DFT results

We ran BLYP on layered LiCoO2 [R-3m] (-1.5% biaxial strain in the (11-20) plane, other dimensions held) (remark: doubtful) and found that its directional harmonic mean hole mass ⟨1/mh*⟩⁻¹ is 3.810 m0.
In experiments on unstrained ScAlO3 (Pnma), the volume is 9.30 Å³/atom (293 K, diffraction). When ScAlO₃ [Cm] ((100) biaxial strain, ε = -1%) is calculated with rigid-ion Morse (force field), the volume is 11.1 Å3/atom.
When CdZnTe₂ [P-4m2] ((110) biaxial strain, ε = -1.2%) is calculated with bond-order (force field), the lowest zone-center optical phonon frequency (negative if imaginary) is 89.26 cm⁻¹.
We ran PBEsol on Hf₅TiN₆ [P2/m] and found that its theoretical density is 12.85 g/cm^3, its mean nearest-neighbour distance is 2.212 Å, its length of lattice vector a is 5.453 Å, its b is 3.151 Å, its cell length c is 7.707 Å and its cell angle beta (conventional cell) is 90.05 °.
Experiment gives MoSSe (Janus 2H-type monolayer, P3m1) a highest zone-centre phonon of 441 cm⁻¹ (monolayer, 298 K, Raman). We ran optB88-vdW on MoSSe [P-3m1] (remark: without LO-TO splitting) and found that its ω_max(Γ) is 370 cm⁻¹.
We ran LDA on HgMg₂SeTe₂ [I-4m2] and found that its electron effective mass is 0.09 m0.
We ran SevenNet-0 (machine-learned potential) on Zr12MnCoTe4 [P-62m] and found that its E_form is -0.55 eV atom⁻¹.
When CuGaSi [F-43m] (constrained to the AgGaSi lattice) is calculated with r2SCAN, the D(E) averaged from about 0.2 eV below to about 0.2 eV above EF is 0.266 states/eV per atom and the avg. Fermi velocity vF is 9.117 10⁵ m/s.
We ran SevenNet-l3i5+D3(BJ) (machine-learned potential) on ZrSi₄C₅ [R3m] (remark: without LO-TO splitting) and found that its ω_max(Γ) is 874 cm⁻¹.
When La2Ag4TlCd [P4/mmm] (+3.6% shear strain between [001] and [110]) is calculated with vdW-DF-cx, the D(E) averaged from about 0.2 eV below to about 0.2 eV above EF is 0.678 states/eV per atom.
When CdIn₄As₄Te [R3m] is calculated with MACE-MPA-0 (machine-learned potential), the compression modulus is 48 GPa.
We ran PBE on RuMo₃Si₈ [Cmmm] (ε = +2% along [010], all other strain components zero) and found that its computed Eg is 0.00 eV.
We ran MACE-MPA-0 (machine-learned potential) on CaI₂ [P4₂/mnm] and found that its volume is 44.0 Å3/atom.
We ran PBE on Fe₂ScIn₃S₈ [R-3m] ((0001) biaxial strain, ε = +0.75%) and found that its volume is 21.6 Å3/atom.
When W3Mo5N8 [Cm] (+1.5% uniaxial strain along [001]) is calculated with PBE, the longest Mo–X distance (X = first-shell neighbor) is 2.280 Å and the mean lateral strain ε_lat is -0.480 %.
When La3CeO4 [Amm2] (at 15 GPa) is calculated with PBE, the volume is 19.4 Å3/atom.